Calculated properties

Formula, Symmetry, Case, Theory, Remark, Result, measured
Hf2SiGeO8, "Imm2, No. 44", -, DFT (PBEsol), -, calculated minimum direct energy gap 2.425 eV, -
ZrTi2CrN4, "P2/m, No. 10", -, PET-OMat-S (machine-learned potential), -, bulk elastic modulus 250 GPa, -
WN, "P63mc, No. 186", -, DFT (PBEsol), -, cell volume per atom 11.5 Å³ per atom, WN (P-6m2): volume = 10.23 Å³/atom (diffraction)
SnSSe, -, two-dimensional (2D) nanosheet, rSCAN, doubtful, VBM depth below vacuum 6.76 eV, -
W3HfC2, "P63/mmc, No. 194", -1% isotropic strain within the (0001) plane, DFT (PBEsol), -, cell volume per atom 13.0 Å³ per atom, -
ordered Ge0.5Si0.5O2, "C2, No. 5", -, HSE06@PBE, -, calculated minimum direct energy gap 6.312 eV, -
WS2, -, "sheet, +1% biaxial strain in its plane", GFN1-xTB (tight binding), -, CBM effective mass 0.37 mₑ, -
B1 BaS, -, -, DFT (PBEsol), -, static k value 14.7, static permittivity = 11.3